orthorhombic SiSe2 in Ibam, Ir substituting for Si, 1 in 12 by HSE06+D3(BJ) -> substitution energy E_sub 2.92 eV
In3Ga5Al2P6As4 in C2 by PET-OMAD-S (machine-learned potential) -> volume 22.7 Å³/atom
AlB₂N₂P in I4̄m2, #119 by DFT (LDA) (remark: doubtful: it includes the strain energy of another functional's geometry) -> formation energy per atom -0.82 eV atom⁻¹
Nb₂Mo₂S₃Se₅ in Cm, #8, free-standing 2D crystal, layer count 2 by r2SCAN+D3(BJ) (remark: doubtful: the gap is so narrow that the bands may be crossed or inverted) -> computed band gap 0.05 eV
NiCu₅(100) surface in C2/m, #12, 3.8 Å slab by DFT (r2SCAN) -> surface energy per unit area 1.85 J m⁻²
VW8 in I4/mmm, (100) surface, 18.8 Å film by HISS -> computed band gap 0.00 eV
2H-TaSe2 in P63/mmc, Fe substituting for Ta, 1 in 8 by hybrid DFT (HSE06) (remark: doubtful: it includes the strain energy of another functional's geometry) -> substitution energy E_sub 2.01 eV
ScPt₂Zn₂Ga₂ in R3̄m, #166, neutral Zn antisite on the Sc site (ZnSc), 28-atom host supercell by r2SCAN+D3(BJ)-ATM+SOC -> density of states within about 0.4 eV of the Fermi energy 0.360 states/eV per atom
NbIr in Pmma, #51, Nb-site Mg (MgNb) (site 2 of 2), 1 of 12 replaced by r2SCAN+SOC -> density of states within about 0.4 eV of the Fermi energy 0.704 states/eV per atom
TiAl₁₂ in Im3̄, #204 by hybrid DFT (HSE06) -> density of states within about 0.4 eV of the Fermi energy 0.464 states/eV per atom
Na2AgCl3 in I4/mmm, (110) surface, 11.1 Å film by hybrid DFT (HSE06) -> computed band gap 3.89 eV
NbV₄Mn₅(101) surface in P4/mmm, #123, 11.3 Å slab by hybrid DFT (HSE06) -> density of states within about 0.2 eV of the Fermi energy 0.332 states/eV per atom
CoAg3Al3 in R3m, (11-20) surface, 4.3 Å film by DFT (r2SCAN) -> highest spin magnetic moment among all atomic sites 2.008 Bohr magnetons
Zr₂SnGe in Pmc2₁, #26 by DFT (r2SCAN) -> a-axis lattice constant 4.083 Å, b 5.615 Å, cell parameter along the c axis 7.305 Å, ρ_calc 7.413 g/cm^3, average nearest-neighbor distance 2.779 Å, mean bond length at the Sn site for 9-fold coordination 2.920 Å
Zr₂Ta₂WC₅ in C2/m, #12 by DFT (r2SCAN) -> closest atom–atom distance 2.205 Å
CsAgCl₂(001) surface in Cmcm, #63, 8.3 Å slab by hybrid DFT (HSE06) -> computed minimum direct energy gap 4.140 eV
Hf₃ZrC₂N₂(010) surface in C2/m, #12, 6.5 Å slab by DFT (PBEsol) -> computed band gap 0.00 eV
Li, (0001) film, about 15 Å thick by TASK -> vacuum work function 3.10 eV
NaSrGaF₆ in P312, #149 by SevenNet-0 (machine-learned potential) -> K_0 53 GPa
CdHg₂Zn₃Te₆ in Cm, #8, neutral Hg vacancy (VHg) (site 2 of 2), 36-atom supercell, referenced to the pure elements by DFT (r2SCAN) -> formation energy E_f 1.89 eV
A15 V₃Pd by SevenNet-l3i5 (machine-learned potential) -> polycrystalline shear modulus in the Voigt-Reuss-Hill approximation 43.00 GPa, Hill-averaged Young's modulus 119.9 GPa, stiffness matrix element C11 252.0 GPa, stiffness matrix element C12 156.2 GPa, stiffness matrix element C44 40.03 GPa, ν_VRH 0.394
ScTl2SbTe4 in P2/m, Ge substituting for Sb, 1 in 4 by DFT (r2SCAN) -> computed largest energy gap near the Fermi level 0.376 eV, computed energy gap between occupied and unoccupied states 0.000 eV
MgLaNiAl, (110) film, about 8 Å thick (on the ordered crystal's own axes), with In for the outermost Al by DFT (r2SCAN) -> vacuum work function 4.07 eV
InAl4As4Sb in R3m, (11-20) surface, 8.3 Å film by DFT (LDA) (remark: doubtful: it includes the strain energy of another functional's geometry) -> surface energy per unit area 0.75 J m⁻²
half-Heusler TiPtGe, Ti-site Ta (TaTi), 1 of 8 replaced by DFT (r2SCAN) -> a-axis lattice constant 5.961 Å, mean dopant-site bond length (CN = 4) 2.576 Å, ΔV/V (per-atom volumes) 0.682 %
PdAuAgCu in P4mm, (110) surface, 8.1 Å film by DFT (r2SCAN) -> surface energy per unit area 1.33 J m⁻²
TaS₄ in C2/c, #15, S-site Se (SeS) (site 4 of 4), 1 of 32 replaced by MS1 (remark: doubtful: it includes the strain energy of another functional's geometry) -> substitution energy E_sub 0.15 eV
Cd₂Zn₄STeSe₄ in Cm, #8 by hybrid DFT (HSE06) -> volume 25.4 Å³/atom
Ba₂Pd₄SbBi₃ in C222, #21, Pd-site Cd (CdPd) (site 2 of 3), 1 of 12 replaced by DFT (r2SCAN) (remark: doubtful: it includes the strain energy of another functional's geometry) -> substitution energy E_sub 0.38 eV
Ni₇PtSi₄ in I4̄2m, #121 by DFT (r2SCAN) -> K_0 189 GPa
SrCa₃Pt in Pm3̄m, #221, neutral Sr vacancy (VSr), 40-atom supercell, referenced to the pure elements by GAM (remark: doubtful: it includes the strain energy of another functional's geometry) -> formation energy E_f 1.69 eV
hexagonal LiO in P63/mmc, Be substituting for Li (site 2 of 2), 1 in 16 by hybrid DFT (HSE06) (remark: doubtful) -> computed largest energy gap near the Fermi level 2.466 eV [measured: undoped LiO (P63/mmc): optical gap 3.0 eV (powder, 295 K, UV/Vis diffuse reflectance)]